Computed values

DFT-PBEsol predicts that Li2YO6I in R-3 (at 16 GPa) has a volume of 10.3 Å³/atom.

PET-OMat-S (machine-learned potential) predicts that rhombohedral ordered In0.2Ga0.8As in R3m has a volume of 25.0 Å³/atom.

AM05 gives rhombohedral BaBi2Al2O7 in R32 (+0.75% biaxial strain parallel to (0001)) a volume of 18.3 Å³/atom.

DFT (r2SCAN) predicts that Ba2Sn3O8 in C2/m (-0.75% biaxial strain in the (001) plane) has a volume of 16.1 Å³/atom.

r2SCAN+rVV10 predicts that tetragonal AgHg2AlTe4 in I-42m (pressure: 1.5 GPa) has a volume of 31.5 Å³/atom.

hybrid DFT (HSE06) predicts that C49 titanium disilicide (uniaxial strain ∥ [001]: +4.5%) has a volume of 14.3 Å³/atom. Measurements on unstrained TiSi2 (Fddd) find a volume of 14.14 Å³/atom (diffraction).

DFT (LDA) gives tetragonal RbScF2BrCl in I4/mmm a volume of 22.6 Å³/atom.

DFT (LDA) predicts that cubic MgHfPd2 in Fm-3m has a volume of 16.2 Å³/atom.